Simulation summary

Compound  Space group  Case  Functional  Remark  Result  experiment
Ga3NP2  -  freestanding sheet  HSE03  -  ionization potential (IP) 5.21 eV  -
WMoSeTe3  P3m1  +1% biaxial strain in the (0001) plane  GW (G0W0 from PBEsol)  -  computed band gap Eg 0.84 eV  -
AsCl2CsSr2  P-6m2, No. 187  -  WC  -  hole effective mass (harmonic mean over directions) 0.972 mₑ  -
ScAlO3  R3  -1% biaxial strain in the (0001) plane  TPSS  -  computed min. direct gap 4.736 eV  -
Cu3Ni3Sn2  Amm2, No. 38  -  GGA-PBE  -  formation energy from the elements -0.08 eV per atom  -
MoW  Cmme, No. 67  +1.6% biaxial (001) strain at constant perpendicular cell length  r²SCAN  -  DOS within ~0.2 eV of EF 0.489 states/eV per atom; E_strained − E_unstrained 16.07 meV atom⁻¹; average in-plane stress (tensile positive) 9.887 GPa  -
TaNb2CN2  P-6m2  -  PET-MAD-S 1.6 (machine-learned potential)  -  elastic constant C44 165.9 GPa  -
BiGa4Sb3  Pmm2, No. 25  -  GGA-PBEsol  -  average volume per atom 29.3 Å³ per atom  -
AlBN2  P3m1  -  GGA-PBE  -  formation energy from the elements -0.92 eV per atom  -
Cd4S2SeTe  Cm, No. 8  (001) biaxial strain, ε = -1%  DFT-LDA  -  computed min. direct gap 0.192 eV  -
chalcopyrite AgInTe2  -  -  GGA-PBE  without LO-TO splitting  highest phonon wavenumber at q = 0 (without LO–TO splitting) 154 cm-1  highest zone-centre phonon 168 cm⁻¹ (far-infrared reflectivity)
TaSbS5  I4mm  -  DFT-LDA  -  DOS within ~0.2 eV of EF 0.445 states/eV per atom  -
Co8Nb2TaTi  R3m, No. 160  (0001) biaxial strain, ε = +1.5%  GGA-PBEsol  -  average volume per atom 12.3 Å³ per atom  -
GeLu2MnTe5  P3m1, No. 156  in the unit cell of Sc2MnGeTe5  GGA-PBEsol  -  total magnetic moment per atom 0.55 Bohr magnetons per atom  -
Ni  I4/mmm  -  AM05  -  total magnetic moment per atom 0.60 Bohr magnetons per atom  Ni (fcc, Fm-3m): saturation moment per atom 0.6 μB
TaNbO5  Pm  +2% biaxial strain in the (010) plane, other dimensions held  GGA-PBE  -  mean nearest-neighbour distance 1.935 Å; minimum first-shell coordination distance d_min of Nb 1.887 Å; distance from niobium to the furthest atom in its first coordination sphere 2.366 Å  -